Simulation summary

When InCu3O2 (space group R-3m) is calculated with DFT-PBE, the ΔHf is -0.42 eV per atom.
We ran PBE+D3(BJ) on a freestanding sheet of SnGeBi4Te8 (space group Cm) (1 layer) (remark: doubtful) and found that its EA is 4.83 eV.
We ran DFT-r2SCAN on Cu at the Mg position (CuMg) in ordered Mg0.4Zn0.6O (space group Imm2) (1 in 6) and found that its cell length a is 3.262 Å, its b-axis lattice constant is 16.25 Å, its unit cell dimension c is 4.440 Å, its mean dopant–neighbour distance over the 4 closest atoms is 1.976 Å and its volumetric strain based on volume per atom is -0.319 %.
When a neutral Hf interstitial in HfZrO4 (space group I41/a) (24-atom cell) is calculated with DFT (LDA), the calculated largest gap near EF is 1.593 eV and the calculated E_LUMO − E_HOMO is 0.572 eV.
We ran HSE06@PBE on the (110) surface of aluminum antimonide (AlSb) (4.4 Å film) and found that its calculated minimum direct energy gap is 2.148 eV. As measured, bulk AlSb (zincblende, F-43m) has a smallest direct gap of 2.3 eV (0 K, at zone centre).
When a neutral Al antisite on the In site (AlIn) (site 2 of 4) in In4AlPAs4 (space group Cm) (30-atom cell, from the pure elements) is calculated with DFT (LDA), the E_f is -0.56 eV.
When zinc cadmium manganese sulfide (ZnCdMn4S8) (space group F-43m) is calculated with DFT-PBE (remark: doubtful: the cell and its end members may not have kept one structure), the mixing enthalpy with respect to Fd-3m ZnMn2S4 and Fd-3m CdMn2S4 is 19.62 meV per atom.
We ran PBE+D4 on the (001) surface of β-GaAlO3 (22.4 Å film) and found that its calculated band gap Eg is 1.43 eV. When GaAlO3 (alloy, R-3c) is measured, the band gap is 6.45 eV (film, XPS energy-loss onset).
We ran PET-MAD-S 1.6+D3(BJ) (machine-learned potential) on the (11-20) surface of In5P2As3 (space group R3m) (6.5 Å film) and found that its surface energy per unit area is 0.80 J m-2.
When F substituting for O (site 2 of 6) in La3YO6 (space group P3m1) (16.7% F) is calculated with DFT-PBE, the cell length a is 3.841 Å, the unit cell dimension c is 12.56 Å, the mean dopant–neighbour distance over the 4 closest atoms is 2.460 Å and the volumetric strain based on volume per atom is 0.574 %.
When neutral interstitial H (H_i) in magnesium cadmium zinc oxide (Mg2CdZn2O5) (space group Cm) (30-atom cell, from the pure elements) is calculated with DFT-r2SCAN, the E_f is 0.39 eV.
When the (110) surface of ordered Ge0.25Si0.75 (space group Pmn21) (10.4 Å film, hydrogen-capped) is calculated with DFT-PBEsol, the EA is 3.65 eV.
When Bi substituting for Sn (site 1 of 2) in CdZnSn2O6 (space group R3) (1 in 8) is calculated with DFT-PBEsol, the cell length a is 5.453 Å, the unit cell dimension c is 14.40 Å, the mean dopant–neighbour distance over the 6 closest atoms is 2.232 Å and the volumetric strain based on volume per atom is 1.284 %.
When CdZn5Se5Te (space group Cm) is calculated with DFT (LDA), the calculated largest gap near EF is 0.818 eV and the calculated E_LUMO − E_HOMO is 0.818 eV.
We ran TPSS on Pb at the Ge position (PbGe) in GeSi3C3Sn (space group P3m1) (1 in 4) (remark: doubtful: it includes the strain energy of another functional's geometry) and found that its substitutional energy is 1.21 eV.
We ran mBJ on lithium iron titanium oxide (LiFeTiO4) (space group C2) and found that its max. atomic spin moment ms is 4.028 μ_B.